Within PBE0@PBE, the (110) surface of orthorhombic Ta2O5 in Cmmm (11.0 Å slab) is found to have a calculated energy gap of 4.87 eV. As measured, bulk Ta2O5 (phase not stated) has a band gap of 3.9 eV.

Within DFT-PBEsol, an O substitutional on F in fluorite-type SrF2 (sublattice concentration 1/16) is found to have a ΔE_sub of 4.58 eV.

Within DFT (LDA), a neutral vacancy on the O sublattice (next to 1 Hf and 1 Ti) in tetragonal ordered PbHf0.5Ti0.5O3 in P4mm (30-atom simulation cell, with respect to the elemental phases) (remark: doubtful: it includes the strain energy of another functional's geometry) is found to have a formation enthalpy of 5.68 eV.

cubic Cu4OSe in P-43m was studied in DFT-PBEsol, where its a-axis lattice constant equals 4.666 Å.

Within hybrid DFT (HSE06), the (100) surface of In3PAs2 in I-4m2 (6.4 Å film) is found to have a calculated energy gap of 1.08 eV. Measurements on bulk In3PAs2 (alloy, F-43m) find a band gap of 0.7 eV (0 K, transmission edge and photoluminescence).

Within PET-OMAD-S (machine-learned potential), the (100) surface of tetragonal ordered MgSn0.5Si0.5N2 in I-4 (7.1 Å slab) is found to have an E_surf of 2.90 J m⁻².

Within DFT-PBE, the (111) surface of Mg3Sc in Pm-3m (5.2 Å film) is found to have a work function of 3.03 eV.

Within rigid-ion Morse (force field), the (100) surface of MgZnO2 in Cmmm (11.6 Å film) is found to have an E_surf of 2.90 J m⁻².